cubic BAs (space group F-43m, No. 216), +5.4% shear, axes [110] and [001] by r2SCAN -> lowest optical phonon at the zone centre (negative if imaginary) 670.5 cm⁻¹, mean lattice thermal conductivity at 300 K 1266 W/(m K), mean lattice thermal conductivity at 300 K with a single isotope of each element 1482 W/(m K); vs experiment: unstrained BAs (F-43m): thermal conductivity = 1200 W/(m K) (300 K)
K2AgIrCl6 (space group P-3m1, No. 164), +1% [1-100] uniaxial strain by rSCAN -> calculated smallest direct gap 2.366 eV
NbAgCo3Ni (space group R3m, No. 160) by vdW-DF-cx -> density of states within about 0.2 eV of the Fermi level 1.074 states/eV per atom, spin polarisation near the Fermi level -46.52 %, largest spin moment on one atom 0.993 μB
Ti3VC2Sn2 (space group P3m1, No. 156) by HSE06 -> density of states within about 0.2 eV of the Fermi level 0.405 states/eV per atom